Computed values

| formula | space group | case | observed | theory | remark | result |
|---|---|---|---|---|---|---|
| In4Au3ZnMg2Sr2 | Cm | - | - | PBEsol | - | mean density of states in a window of roughly ±0.4 eV centred on EF 0.389 states/eV per atom |
| C14H24N2NiO15P4 | C2/c | at 1 GPa | - | r2SCAN+rVV10 | without LO-TO splitting | highest-frequency Γ mode without LO–TO splitting 3402 cm-1 |
| C6H6O7 | P212121 | at 2 GPa | C6H6O7 (P212121) at ambient pressure: volume = 9.64 Å³/atom (292 K, diffraction) | PET-MAD-S 1.6+D3(BJ) (machine-learned potential) | - | cell volume per atom 9 Å^3/atom |
| PdHfZr2Si4 | Pm | +2.4% strain applied along the [100] axis | - | r²SCAN | - | d_max from Zr to its first coordination shell 3.083 angstrom; mean transverse normal strain -1.057 % |